Simulation summary

At the DFT-PBEsol level, calcium and titanium co-doped Al<sub>0.67</sub>Sc<sub>0.33</sub>N, hexagonal BN-like polymorph with planarity enforced, 2.08% and 2.08% of cation sites respectively (cell and ions relaxed to zero stress, single Al<sub>30</sub>Sc<sub>16</sub>TiCaN<sub>48</sub> SQS cell) (remark: not checked against measurements) shows an a of 3.453 angstrom and a c of 4.281 angstrom.

At the DFT (LDA) level, polar orthorhombic (Pca21) Hf<sub>0.5</sub>Zr<sub>0.5</sub>O<sub>2</sub> with K on 6.25% of the cation sites and compensating vacancies on 4.69% of the O sites (cell and ions relaxed to zero stress, single Hf<sub>15</sub>Zr<sub>15</sub>K<sub>2</sub>O<sub>61</sub> SQS cell) (remark: not checked against measurements; a more distorted form of the stress-free polar phase is lower) shows an a of 5.216 angstrom, a b lattice parameter of 4.982 angstrom and a c of 5.067 angstrom.

At the DFT (LDA) level, vacancy-compensated layered hexagonal Zn<sub>0.67</sub>Mg<sub>0.33</sub>O (buckling fixed at zero, 8.33 cation% Na, 4.17% of O sites vacant) (cell and ions relaxed to zero stress, single Zn<sub>28</sub>Mg<sub>16</sub>Na<sub>4</sub>O<sub>46</sub> SQS cell) (remark: not checked against measurements) shows an a of 3.442 angstrom and a c of 4.299 angstrom.

At the DFT-HSE06 level, polar orthorhombic (Pca21) ZrO2 with La on 3.12% of the cation sites and V on 3.12% of the cation sites (stress-free, one quasi-random Zr30LaVO64 cell) (remark: not checked against measurements) shows an a of 5.314 angstrom, a b lattice parameter of 5.071 angstrom and a c of 5.102 angstrom.

At the DFT (LDA) level, indium- and tantalum-doped TiO<sub>2</sub> anatase (1 In and 1 Ta in place of titanium in 16 formula units) (lowest-energy atomic arrangement found, Pmm2 after optimization at zero stress, referred to ideal anatase axes a ≤ b) (remark: not checked against measurements) shows a lattice constant a of 3.756 angstrom, a b-axis lattice constant of 3.765 angstrom, a lattice constant c of 9.639 angstrom and a formula unit volume V<sub>fu</sub> of 34.08 Å³.

At the DFT-HSE06 level, wurtzite GaN with 4.17% Fe on the cation sublattice (cell and ions relaxed to zero stress, single Ga<sub>46</sub>Fe<sub>2</sub>N<sub>48</sub> SQS cell) (remark: not checked against measurements) shows an a of 3.187 angstrom and a c of 5.179 angstrom.

According to DFT (LDA), the 8-formula-unit perovskite CaTiO<sub>3</sub> cell containing 1 Zn and 2 Nb in place of Ti atoms (most stable configuration found, fully relaxed, P1 symmetry, pseudocubic a ≤ b ≤ c) (remark: not checked against measurements) has a lattice constant a of 3.786 angstrom, a b-axis lattice constant of 3.804 angstrom, a lattice constant c of 3.818 angstrom, a formula unit volume V<sub>fu</sub> of 54.95 Å³, an average bond angle at the anions bridging octahedra of 150.9 degrees and a maximum deviation of the cell angles from 90° of 1.6 degrees.

According to DFT (LDA), Sr and Ge co-doped wurtzite AlN (25% and 25% of cation sites, respectively) (cell and ions relaxed to zero stress, single Al<sub>24</sub>Sr<sub>12</sub>Ge<sub>12</sub>N<sub>48</sub> SQS cell) (remark: not checked against measurements) has an a of 3.317 angstrom and a c of 5.210 angstrom.

According to DFT-HSE06, HfO<sub>2</sub>:(Sr,Mo) in the polar Pca2₁ phase, on 3.12% and 3.12% of cation sites respectively (cell and ions relaxed to zero stress, single Hf<sub>30</sub>SrMoO<sub>64</sub> SQS cell) (remark: not checked against measurements) has an a of 5.270 angstrom, a b lattice parameter of 5.048 angstrom and a c of 5.080 angstrom.

At the r²SCAN+rVV10 level, a rutile TiO<sub>2</sub> supercell (8 formula units) containing 1 oxygen vacancy and 2 Sc substituting for Ti (most energetically favorable configuration examined, (101) film epitaxially constrained to the IrO<sub>2</sub> lattice, symmetry P1, ideal rutile parent-cell axes) (remark: not checked against measurements; the film keeps a shear from its dopants' order) shows a lattice constant a of 4.637 angstrom, a b-axis lattice constant of 4.477 angstrom and a lattice constant c of 3.077 angstrom.

At the DFT (LDA) level, perovskite BaZrO3 with 1 Ge for Zr in 8 formula units (stress-free, space group C2/m, pseudocubic axes a ≤ b ≤ c) (remark: not checked against measurements; its symmetry isn't settled) shows a lattice constant a of 4.105 angstrom, a b-axis lattice constant of 4.117 angstrom, a lattice constant c of 4.117 angstrom, a formula unit volume V<sub>fu</sub> of 69.57 Å³, an average bond angle at the anions bridging octahedra of 172.5 degrees and a maximum deviation of the cell angles from 90° of 0.1 degrees.

According to RPBE, rhombohedral PtCoO<sub>2</sub> (platinum cobalt oxide) in R-3m (delafossite structure) has a lattice constant a of 2.881 angstrom and a lattice constant c of 18.020 angstrom. Experimentally, PtCoO2 (R-3m) has a = 2.82, c = 17.8 Å (delafossite).

At the r²SCAN+rVV10 level, calcium and zirconium co-doped AlN, hexagonal BN-like polymorph with planarity enforced, 8.33% and 8.33% of cation sites respectively (+3% biaxial strain relative to the wurtzite phase's (0001) plane, one Al<sub>40</sub>Ca<sub>4</sub>Zr<sub>4</sub>N<sub>48</sub> SQS cell) (remark: not checked against measurements) shows an a of 3.303 angstrom and a c of 4.405 angstrom.

According to r²SCAN+rVV10, beryllium and silicon co-doped AlN, hexagonal BN-like polymorph with planarity enforced, 25% and 25% of cation sites respectively (cell and ions relaxed to zero stress, single Al<sub>24</sub>Be<sub>12</sub>Si<sub>12</sub>N<sub>48</sub> SQS cell) (remark: not checked against measurements) has an a of 3.144 angstrom and a c of 4.206 angstrom.

At the DFT-PBEsol level, wurtzite ZnS with Mg on 50% of the cation sites (stress-free, one quasi-random Zn24Mg24S48 cell) (remark: not checked against measurements) shows an a of 3.900 angstrom and a c of 6.330 angstrom.

According to DFT (LDA), polar orthorhombic (Pca21) HfO2 with Sc on 9.38% of the cation sites and V on 9.38% of the cation sites (stress-free, one quasi-random Hf26Sc3V3O64 cell) (remark: not checked against measurements) has an a of 5.184 angstrom, a b lattice parameter of 4.943 angstrom and a c of 4.978 angstrom.